Computed values

Formula & Space group & System & measured & Method & Remark & Volume [Å³/atom] \\
\hline
trigonal ordered Ba$_{0.5}$Sr$_{0.5}$ZnOS & No. 156 & - & - & PBEsol & - & 19.7 \\
triclinic Ga$_3$TlTe$_4$S$_4$ & No. 1 & - & - & PBEsol & - & 25.0 \\
zinc-blende MgSe & - & +1.6% biaxial strain in the (001) plane & - & SOGGA11 & doubtful: the cells may be in different spin or electronic states, so their differences needn't come from the stated change & 28.3 \\
Ga4B3P7 & R3m & - & - & r2SCAN+D3(BJ)-ATM & - & 16.3 \\
Ni2Te & Cmcm & - & - & rVV10 & - & 18.2 \\
orthorhombic CuZn$_2$Pt & No. 65 & - & - & MS-PBEl & - & 13.4 \\
trigonal RuInTlH$_6$ & No. 149 & - & - & HSE06 & - & 12.8 \\
orthorhombic Cu$_3$BaO$_4$ & No. 65 & +2% biaxial strain in the (010) plane & unstrained Cu3BaO4 (Cmmm): volume 14.80 Å³/atom (diffraction) & r2SCAN & - & 15.4 \\